DFT results

PBEsol predicts that titanium(III) oxybromide (space group Pmmn, No. 59) has a formation energy from the elements of -2.20 eV atom⁻¹.

PBEsol predicts that CaMg2 (space group P63/mmc) has a formation energy from the elements of -0.13 eV atom⁻¹. As measured, it has a formation enthalpy of -40.2 kJ/mol (Laves phase, 298 K, Sn solution calorimetry).

r²SCAN0 predicts that jadarite (B3HLiNaO8Si) has a formation energy from the elements of -2.57 eV atom⁻¹.

PBE0 predicts that delta-AuSn (space group P63/mmc, No. 194) has a formation energy from the elements of -0.11 eV atom⁻¹. Measurements on it find a formation enthalpy of -30.51 kJ/mol (273 K, liquid-metal solution calorimetry).

revPBE+D3 gives sodium metaborate (space group R-3c, No. 167) a formation energy from the elements of -2.24 eV atom⁻¹. In experiments on it, the formation enthalpy is -977 kJ/mol (298 K).

r²SCAN+rVV10, corrected for spin-orbit coupling predicts that Heusler MnPd2Sn has a formation energy from the elements of -0.54 eV atom⁻¹.

optB88-vdW gives phenacite-type dilithium tungstate a formation energy from the elements of -2.49 eV atom⁻¹. In experiments on it, the formation enthalpy is -1604 kJ/mol (trigonal).

MS2 predicts that n = 2 Ruddlesden–Popper O7Sr3Ti2 has a formation energy from the elements of -3.22 eV atom⁻¹.

BEEF-vdW predicts that L12 Rh3Zr has a formation energy from the elements of -0.70 eV atom⁻¹.

MS2 predicts that CsCl-type rhodium aluminide has a formation energy from the elements of -1.12 eV atom⁻¹. When RhAl (Pm-3m) is measured, the formation enthalpy is -212.7 kJ/mol (powder, direct synthesis calorimetry).

PBEsol predicts that As2K3S8Sm (space group C2/c, No. 15) has a formation energy from the elements of -0.92 eV atom⁻¹.

revPBE+D3 gives MnNb2O6 (space group Pbcn) (remark: D3 may have made this false) a formation energy from the elements of -2.36 eV atom⁻¹.

revPBE gives cubic perovskite caesium calcium chloride (space group Pm-3m, No. 221) a formation energy from the elements of -2.25 eV atom⁻¹.

SCAN predicts that ilmenite NaBiO3 (space group R-3) has a formation energy from the elements of -1.19 eV atom⁻¹.

r2SCAN gives AgLaSb2 (space group P4/nmm, No. 129) a formation energy from the elements of -0.85 eV atom⁻¹.

r²SCAN+D4 predicts that Ba2InTe5Y (space group Cmc21, No. 36) has a formation energy from the elements of -1.58 eV atom⁻¹.

PBE predicts that layered perovskite SRO214 (space group I4/mmm, No. 139) has a formation energy from the elements of -2.09 eV atom⁻¹.

vdW-DF2 gives orthorhombic palladium disulfide a formation energy from the elements of -0.30 eV atom⁻¹. Experimentally, it has a formation enthalpy of -18.7 kcal/mol, or -0.27 eV/atom (298 K).

MACE-MPA-0 (a learned potential that was trained on PBE), at its own relaxed structure and not DFT's gives Ga3Rh (space group P42/mnm, No. 136) a formation energy from the elements of -0.43 eV atom⁻¹. In experiments on it, the formation enthalpy is -179 kJ/mol (by direct synthesis calorimetry).

r2SCAN predicts that KO6Os2 (space group Fd-3m, No. 227) has a formation energy from the elements of -1.31 eV atom⁻¹.

HSEsol gives PdIn (space group Pm-3m) a formation energy from the elements of -0.72 eV atom⁻¹. Experimentally, it has a formation enthalpy of -122.8 kJ/mol (powder, 320 K, liquid-tin solution calorimetry).

PET-OMATPES (a learned potential that was trained on r²SCAN), at its own relaxed structure and not DFT's gives Magnéli phase tetratitanium heptaoxide a formation energy from the elements of -3.23 eV atom⁻¹. When Ti4O7 (P-1) is measured, the formation enthalpy is -3404.5 kJ/mol (single crystal, 298.15 K, 3rd law equilibria).

r²SCAN+rVV10 predicts that Ba2GdNbO6 (space group I4/m) has a formation energy from the elements of -3.41 eV atom⁻¹.

HSEsol predicts that monoclinic dicopper tin trisulfide has a formation energy from the elements of -0.46 eV atom⁻¹. Experiment gives it a formation enthalpy of -0.456 eV per atom (from its formation enthalpy from sulphides).